LuNiO3 (P21/c): calculated and measured properties

Volume. Calculations give 10.28 Å³/atom with r2SCAN+U and 10.28 Å³/atom with HSE. Experiment gives 10.31 Å³/atom (diffraction).